How well do first-principles methods describe TaSiAs (P4/nmm)?

### Lattice constant c
| source | value | notes |
|---|---|---|
| GGA-PBE | 7.93 Å | calculated |
| r²SCAN | 7.876 Å | calculated |
| GGA-PBEsol | 7.853 Å | calculated |
| experiment | 7.857 Å | tetragonal |

### Volume
| source | value | notes |
|---|---|---|
| r2SCAN+SOC | 16.08 Å³/atom | calculated |
| vdW-DF-cx | 15.95 Å³/atom | calculated |
| PET-OMat-S (machine-learned potential) | 16.33 Å³/atom | calculated |
| LDA | 15.54 Å³/atom | calculated |
| r²SCAN | 16.08 Å³/atom | calculated |
| BLYP | 17.26 Å³/atom | calculated |
| optB86b-vdW | 16.13 Å³/atom | calculated |
| r2SCAN+rVV10 | 15.97 Å³/atom | calculated |
| PET-OMAD-S (machine-learned potential) | 15.84 Å³/atom | calculated |
| rev-vdW-DF2 | 16.17 Å³/atom | calculated |
| optB88-vdW | 16.56 Å³/atom | calculated |
| GGA-PBEsol | 15.85 Å³/atom | calculated |
| MACE-MPA-0 (machine-learned potential) | 16.2 Å³/atom | calculated |
| GGA-PBE | 16.33 Å³/atom | calculated |
| experiment | 16.03 Å³/atom | diffraction |

### Lattice constant a
| source | value | notes |
|---|---|---|
| GGA-PBEsol | 3.48 Å | calculated |
| GGA-PBE | 3.515 Å | calculated |
| r²SCAN | 3.501 Å | calculated |
| experiment | 3.499 Å | diffraction |